| Compound | Symmetry | Case | Theory | Remark | Result | measured |
|---|---|---|---|---|---|---|
| 6H-perovskite Ba3MgO9Sb2 | - | - | PBEsol | - | static εr 20.8 | static permittivity 21.5 (ceramic, at 5.1 GHz) |
| monoclinic KLuW | - | - | optB88-vdW | - | volume per atom 13.0 Å³ per atom | volume 12.78 Å³/atom (293 K, diffraction) |
| As2LiSn2 | R-3m | - | SCAN | - | ΔHf -0.27 eV per atom | - |
| Heusler Rh2MnSn | Fm-3m | - | vdW-DF-cx | in its own antiferromagnetic order | total magnetic moment per atom 0.00 Bohr magnetons per atom | saturation moment per atom 0.775 μB (Heusler, 5 K) |
| monoclinic hafnium dioxide | P21/c | - | HSE06 | - | volume per atom 11.6 Å³ per atom | volume 11.53 Å³/atom (diffraction) |
| SrGa2S4 | Fddd | - | PBE | - | length of lattice vector a 12.350 Å; lattice constant b 20.758 Å; c-axis lattice parameter 21.215 Å | a = 12.222, b = 20.501, c = 20.843 Å (orthorhombic layered, single crystal, 293 K, Fddd setting, single-crystal XRD, on the paper's own axes) |
| δ3-molybdenum mononitride | - | - | LDA | - | ΔHf -0.81 eV per atom | MoN (phase not stated): formation enthalpy -70 kJ/mol, or -0.363 eV/atom |
| Ba2BiInS5 | Cmc21 | on the r2SCAN+rVV10 structure | HSE06 with spin-orbit coupling | - | calculated lowest direct bandgap 2.49 eV | - |
| Gd5Si3 | P63/mcm | - | HSEsol | - | total magnetic moment per atom 4.75 Bohr magnetons per atom | - |
| smithsonite (zinc carbonate) | R-3c | - | rVV10, Reuss's bound, as under hydrostatic pressure | - | bulk modulus 119 GPa | bulk modulus 124 GPa (compression equation of state) |
| CaMn2O4 marokite | - | - | r2SCAN+rVV10 | - | ΔHf -2.56 eV per atom | - |
| perovskite potassium cobalt trifluoride | Pm-3m | - | r²SCAN | - | calculated lowest direct bandgap 1.83 eV | - |